Na2TlInF6 in R3, +3% shear strain between [0001] and [11-20] / DFT-r2SCAN (remark: without LO-TO splitting) / highest zone-center phonon frequency 472 cm⁻¹
RuRh2Ga3 in P4/mmm, #123 / DFT-r2SCAN / density of states within about 0.2 eV of the Fermi level 0.265 states/eV per atom / Drude plasma energy (mean over directions) 4.808 eV / Drude plasma energy (in the basal plane) 4.868 eV / Drude plasma energy (along c) 4.685 eV / resistivity times mean free path, ρλ (mean over directions) 16.40 10⁻¹⁶ Ω m² / resistivity times mean free path, ρλ (in the basal plane) 15.92 10⁻¹⁶ Ω m²
ordered GaSe0.75S1.25 in P1, #1, +2.4% biaxial strain in the (001) plane, other dimensions held / PET-OMat-S (machine-learned potential) / energy relative to the unstrained cell 5.181 meV/atom / mean in-plane stress, positive in tension 1.016 GPa
ZrPtSe2Te2 in P3m1, #156, +0.75% uniaxial strain along [11-20] / DFT (LDA) / density of states within about 0.2 eV of the Fermi level 0.237 states/eV per atom
Ga2B4As3Sb3 in P3m1, #156 / PET-MAD-S 1.6 (machine-learned potential) / volume 18.8 Å³ per atom
Ir5Pt3 in P4/mmm, #123, at 5 GPa / DFT-PBEsol / calculated band gap 0.00 eV
stannite Ag2CdGeSe4 in I-42m / DFT-PBEsol / shear modulus (Hill average) 14.87 GPa / Young's modulus (Hill average) 41.01 GPa / elastic constant C11 67.76 GPa / elastic constant C12 50.51 GPa / elastic constant C13 50.48 GPa / elastic constant C33 69.35 GPa
Mg4S2SeTe in Amm2 / DFT-PBEsol / static dielectric constant 7.4
ordered MgAs0.5P3.5 in P1, #1 / DFT-PBEsol / lowest optical phonon at the zone centre (negative if imaginary) 111.5 cm⁻¹
Mg2Zn3S4Te in R3m, #160 / DFT-HSE06 / formation energy -1.03 eV per atom
SrCaZn2Te2O10 in C2, #5 / DFT-r2SCAN / formation energy -1.90 eV per atom
K2ThCu2S4 in C2/m, #12, +1.5% biaxial strain in the (100) plane / DFT-r2SCAN / energy relative to the unstrained cell 2.647 meV/atom / mean in-plane stress, positive in tension 1.175 GPa
C5Ge4Si3 in P3m1 / r2SCAN+SOC / density of states within about 0.4 eV of the Fermi level 0.144 states/eV per atom
ordered Al0.6Ga0.4As in R3m, #160 / DFT-PBEsol / hole mass (harmonic mean over directions) 0.155 m_e
Na2CuBi in Cmcm / r2SCAN50+SOC / calculated band gap 2.52 eV
BaSrTa4O12 in P2/m, #10 / DFT-PBEsol / elastic Debye temperature 394.3 K
MgBeGe2P4 in I-4, +2% biaxial strain in the (110) plane, other dimensions held / DFT-HSE06 / calculated smallest direct gap 1.973 eV / energy relative to the unstrained cell 9.416 meV/atom / mean in-plane stress, positive in tension 3.685 GPa
1T-HfS2 in P-3m1, #164, +0.75% biaxial strain in the (0001) plane / r2SCAN+D3(BJ) (remark: without LO-TO splitting) / highest zone-center phonon frequency 335 cm⁻¹ [experiment: unstrained HfS2 (1T, P-3m1): highest zone-centre phonon = 340.2 cm⁻¹ (300 K, Raman scattering)]
ScAuO2 in P63/mmc, #194, -1% biaxial strain in the (0001) plane / PET-OMat-S (machine-learned potential) / energy relative to the unstrained cell 1.652 meV/atom / mean in-plane stress, positive in tension -1.941 GPa
Lu2YAlO6 in R-3, on the lattice of La2YAlO6 / DFT-HSE06 / calculated band gap 5.31 eV
Ti2Pt2S7Te in Cm, #8 / MACE-MPA-0+D3(BJ) (machine-learned potential) / formation energy -0.82 eV per atom
SnSi4C in Imm2, #44, at 4 GPa / PET-OMat-S (machine-learned potential) / volume 18.0 Å³ per atom
CsRbLi2I4 in Imm2, #44, -1% biaxial strain in the (100) plane / DFT-r2SCAN / lowest optical phonon at the zone centre (negative if imaginary) 11.75 cm⁻¹ / mean electronic relative permittivity 2.941 / long-wavelength refractive index (mean over directions) 1.715
MgTiRhIn in F-43m, #216 / DD-r2SCANH / calculated band gap 0.77 eV